Calculated properties

Sr3Ga2GeSi (C2, #5), As atom occupying a Ge lattice site (As_Ge), 1 in 5 by DFT (PBEsol) -> density of states within about 0.4 eV of the Fermi level 0.349 states/eV per atom
TaW3S5Se3 (P3m1), Mo substituting for W (site 1 of 3), 1 in 9 by rVV10 -> density of states within about 0.4 eV of the Fermi level 0.203 states/eV per atom
Sc2InS (R3m), (11-20) surface, 5.3 Å film by MACE-MPA-0 (machine-learned potential) -> surface energy 0.90 J/m2
niobium nitride (Nb4N5) (I4/m, #87), (100) face, 6.8 Å film by HISS+SOC -> work function 2.79 eV
Mg4Hg6Te5S3Se2 (C2) by HSE06 hybrid DFT -> formation energy -0.63 eV/atom
indium gallium aluminum antimonide (InGa5Al2Sb8) (P1, #1), neutral Ga interstitial (Ga_i), 32-atom cell by r2SCAN meta-GGA -> largest shift of a host atom 0.101 Å
ordered PbS0.75Se0.25 (Pmmn, #59) by WC (remark: doubtful: it includes the strain energy of another functional's geometry) -> formation energy -0.61 eV/atom
CrIr5, (10-10) film, about 12 Å thick ({11-20} on the underlying hexagonal axes), with Rh for the outermost Ir by DFT-LDA -> density of states within about 0.2 eV of the Fermi level 1.200 states/eV per atom
Ra2IrNiO6 (Fm-3m), neutral Ni interstitial, 30-atom cell, from the pure elements by DFT (PBEsol) -> formation energy 2.45 eV
HfRu2Ge (Fm-3m), (110) surface, 6.6 Å film by r2SCAN+SOC -> theoretical band gap 0.00 eV
barium copper cadmium sulfide (Ba2Cu2Cd2S5) (C2/m, #12), (100) face, 13.2 Å film by optB88-vdW -> theoretical band gap 0.97 eV [experiment: bulk Ba2Cu2Cd2S5 (C2/m): band gap = 2.21 eV (UV-vis diffuse reflectance)]
Ti2Nb2CN3 (P4/mmm), neutral Nb-on-Ti antisite (next to 6 N), 32-atom cell by r2SCAN meta-GGA -> mean outward shift of the defect site's first shell of neighbours 0.053 Å, largest shift of a host atom 0.055 Å
intermetallic Li2MgIr (P-43m, #215), Mn atom occupying a Mg lattice site (Mn_Mg) (next to 4 Ir, 4 Li and 6 Mg), 1 in 8 by PET-OMat-S (machine-learned potential) -> substitution energy 0.27 eV
intermetallic CaIrAu (Imma, #74) by r2SCAN meta-GGA -> lattice constant a 5.307 Å, lattice constant b 5.638 Å, lattice constant c 7.731 Å, density 12.33 g/cm³, mean distance to the nearest neighbour 2.835 Å, mean distance from Au to its 12 nearest neighbours 2.975 Å
Mg2Ga2S2Se3 (P-3m1, #164), 2D sheet, 1 layer by HSE06+D3 -> theoretical band gap 1.88 eV
barium palladium aluminum antimonide (Ba2Pd6AlSb) (R-3m, #166), (11-20) face, 10.3 Å film by HISS (remark: doubtful: it includes the strain energy of another functional's geometry) -> surface energy 0.84 J/m2